{"compound": "TaMoCo3Ni3 intermetallic", "space_group": "Amm2, No. 38", "method": "EAM (force field)", "remark": "without LO-TO splitting", "top optical phonon [cm⁻¹]": 297}
{"compound": "Ta2In2C", "space_group": "R-3m", "method": "PET-OMAD-S (machine-learned potential)", "bulk modulus [GPa]": 134}
{"compound": "InSbSSe2", "space_group": "P3m1, No. 156", "method": "HSE06+D3(BJ)", "onset of strong absorption (10 per μm) [eV]": 1.929, "reflectance at 589 nm [%]": 45.67, "refractive index at 589 nm": 4.979, "extinction coefficient at 589 nm": 0.954, "refractive index at 193 nm": 1.044, "extinction coefficient at 193 nm": 1.924}
{"compound": "SrWPO2", "space_group": "P4/mmm", "system": "at 4 GPa", "method": "PBEsol", "volume [Å³ per atom]": 15.0}
{"compound": "AlGaB2P4", "space_group": "P3m1, No. 156", "method": "PET-MAD-S 1.6 (machine-learned potential)", "lowest optical phonon at the zone centre (negative if imaginary) [cm⁻¹]": 84.85}
{"compound": "Mg5Cd", "space_group": "Amm2", "method": "BLYP", "remark": "doubtful", "density of states within about 0.2 eV of the Fermi level [states/eV per atom]": 0.362}
{"compound": "SrHgSn2 intermetallic", "space_group": "Cmcm, No. 63", "method": "MS-PBEl", "density of states within about 0.2 eV of the Fermi level [states/eV per atom]": 0.324}
{"compound": "bismuth telluride Bi2Te3", "space_group": "R-3m, No. 166", "system": "at 2 GPa", "method": "TASK", "calculated band gap [eV]": 0.00, "measured": "Bi2Te3 (rhombohedral tetradymite, R-3m) at ambient pressure: band gap 0.15 eV (spectroscopy)"}
{"compound": "tungsten silicide W3Si2", "space_group": "P4/mbm, No. 127", "method": "r²SCAN+D3(BJ)", "density of states within about 0.2 eV of the Fermi level [states/eV per atom]": 0.520}
{"compound": "Ti3MoRu3Co intermetallic", "space_group": "P4mm, No. 99", "system": "+2% biaxial strain in the (100) plane", "method": "HSE06", "calculated band gap [eV]": 0.00}
{"compound": "Be8Ta3Ti intermetallic", "space_group": "Fmmm, No. 69", "method": "PET-OMat-S (machine-learned potential)", "energy of formation [eV per atom]": -0.21}
{"compound": "indium selenide In6Se5", "space_group": "C2/m, No. 12", "method": "PET-MAD-S 1.6 (machine-learned potential)", "remark": "without LO-TO splitting", "top optical phonon [cm⁻¹]": 147}
{"compound": "WCoNi2Al4 intermetallic", "space_group": "P4/mmm, No. 123", "method": "LAK", "remark": "doubtful: it includes the strain energy of another functional's geometry", "energy of formation [eV per atom]": -0.31}
{"compound": "FeRbO6I", "space_group": "P312, No. 149", "method": "MACE-MPA-0 (machine-learned potential)", "remark": "without LO-TO splitting", "top optical phonon [cm⁻¹]": 622}
{"compound": "CBr3F3Si", "space_group": "C2/m, No. 12", "system": "on the lattice of CCl3F3Si", "method": "HSE06+D3", "mean electron mass [electron masses]": 1.31}
{"compound": "AuInGeS4", "space_group": "I-4", "method": "WC", "mean electron mass [electron masses]": 0.17}
{"compound": "zinc sulfide ZnS", "space_group": "P6_3/mmc, No. 194", "method": "CHGNet 0.3.0 (machine-learned potential)", "volume [Å³ per atom]": 16.8, "measured": "ZnS (4-layer polytype, P63mc): volume 19.81 Å³/atom (diffraction)"}
{"compound": "hafnium tantalum tungsten nitride Hf3Ta2WN6", "space_group": "P3m1, No. 156", "system": "-3% uniaxial strain along [11-20]", "method": "WC", "calculated band gap [eV]": 0.00}
{"compound": "Sr2CuGa intermetallic", "space_group": "R3m, No. 160", "method": "PET-OMat-S (machine-learned potential)", "volume [Å³ per atom]": 33.6}
{"compound": "VTi2Si2C5", "space_group": "P3m1", "system": "on the lattice of NbTi2Si2C5", "method": "PBEsol+DMFT", "calculated band gap [eV]": 0.00}
{"compound": "MgY2O4", "space_group": "Cmce", "method": "PBEsol", "energy of formation [eV per atom]": -3.30}
{"compound": "indium magnesium antimonide InMgSb", "space_group": "R3m, No. 160", "system": "-2.4% biaxial strain in the (0001) plane", "method": "HSE06", "calculated band gap [eV]": 0.00}
{"compound": "WRu2Ni3Al4", "space_group": "P4mm", "method": "PBEsol", "density of states within about 0.2 eV of the Fermi level [states/eV per atom]": 0.606}
{"compound": "barium silver aluminum fluoride BaAgAlF6", "space_group": "P312, No. 149", "system": "at 6 GPa", "method": "AM05", "mean electron mass [electron masses]": 0.59}